Crystal; Symmetry; System; Method; Result; experiment
monoclinic Mo₂TiHf; P2/m; at 6 GPa; DFT (PBE); electronic density of states near the Fermi level (within about 0.2 eV) 1.073 states/eV per atom; -
monoclinic NbNO; C2/m; -; DFT (PBEsol); mean atomic volume 13 Å3/atom; NbNO (P21/c): volume = 10.65 Å³/atom (diffraction)